DFT results

compound; symmetry; case; method; remark; result; measured
O₃Sc₈Te; I4mm, No. 107; -; r2SCAN; -; mean density of states in a window of roughly ±0.4 eV centred on EF 0.880 states/eV per atom; -
Rh-Cu-Al compound Rh₄CuAl₅; P4/mmm, No. 123; +1.2% (001) biaxial strain; r2SCAN; -; theoretical electronic band gap 0.00 eV; -
Co-Pt-Pd compound Co₆PtPd; P4/mmm, No. 123; +3.6% [110] uniaxial strain, lateral dimensions fixed; EAM (force field); -; tension-positive uniaxial stress 9.118 GPa; -
Hf4InC2Sb; P-6m2; -; SevenNet-l3i5 (machine-learned potential); -; "C44 46.10 GPa; Hill-averaged Poisson ratio 0.326; longitudinal acoustic velocity (polycrystalline average) 4.149 km/s; polycrystalline transverse sound velocity 2.107 km/s; elastic Debye temperature θD 269.6 K"; -
inverse spinel magnesium ferrite; Imma, No. 74; -; r2SCAN; -; "modulus of rigidity (Hill average) 82.34 GPa; E_VRH 214.9 GPa; largest atomic spin magnetic moment 3.919 Bohr magnetons; Hill-averaged Poisson ratio 0.305; longitudinal acoustic velocity (polycrystalline average) 8.010 km/s"; "MgFe2O4 (alloy, Fd-3m): shear modulus 80.1 GPa (ultrasonics at 300 MPa); MgFe2O4 (spinel, Fd-3m): ordered moment 2.48 μB (for Fe, Fe3+ on octahedral B site, 14 mol% Mg on A sites, neutron diffraction)"
CdHgMgTe₄Zn; Pmm2, No. 25; uniaxially strained by -1% along [010]; r2SCAN; -; electron band mass 0.10 m_e; -
GeSi2; P-3m1; -2.4% biaxial strain in the (0001) plane; Tersoff (force field); -; "energy difference ΔE with respect to the unstrained lattice 15.90 meV per atom; average in-plane normal stress (+ tensile, − compressive) -5.227 GPa"; -
SbI₃ (antimony(III) iodide); C2/m, No. 12; -; HSE06; -; theoretical electronic band gap 2.45 eV; SbI3 (R-3): band gap 2.2 eV
Mg3Al2P4; C2/c; at 3 GPa; mTASK; -; "strong-absorption onset (α = 10 μm⁻¹) 4.118 eV; optical reflectivity at a wavelength of 589 nm 20.67 %; n(589 nm) 2.667; extinction coefficient k at 589 nm 0.000; n(193 nm) 2.888; extinction coefficient k at 193 nm 2.646"; -
Ca-Ag-Al compound CaAg₂Al; P6₃/mmc, No. 194; -; PET-OMAD-S (machine-learned potential); without LO-TO splitting; highest optical phonon frequency at Γ 245 cm-1; -
magnesium manganese selenide MgMnSe₂; P4/mmm, No. 123; -; MS-B86bl; not the ground state; magnetic moment per atom 1.25 Bohr magnetons per atom; -
Nb₂C (niobium hemicarbide); P-3m1, No. 164; +2.4% [1-100]/[11-20] shear strain; PET-OMat-S (machine-learned potential); -; "energy difference ΔE with respect to the unstrained lattice 3.428 meV per atom; σ_shear 3.151 GPa"; -
Nb-Au compound NbAu₇; Fm-3m, No. 225; -; SCAN+rVV10; doubtful: a missing or small moment may come from starting with too little spin, or none; mean density of states in a window of roughly ±0.2 eV centred on EF 1.006 states/eV per atom; -
Co2Pt4AuCu; P4mm; +3% biaxial strain in the (110) plane; PBEsol; -; "mean density of states in a window of roughly ±0.2 eV centred on EF 0.891 states/eV per atom; spin polarization around the Fermi energy -46.43 %; largest atomic spin magnetic moment 1.980 Bohr magnetons; average in-plane normal stress (+ tensile, − compressive) 6.172 GPa"; -
Ti-Nb-Pd compound Ti₃Nb₃Pd₂; R32, No. 155; -; HSE06; doubtful: it includes the strain energy of another functional's geometry; ΔHf -0.33 eV/atom; -
Pt4NiCu5; P4/mmm; on the lattice of Pt4AuCu5; r2SCAN; -; theoretical electronic band gap 0.00 eV; -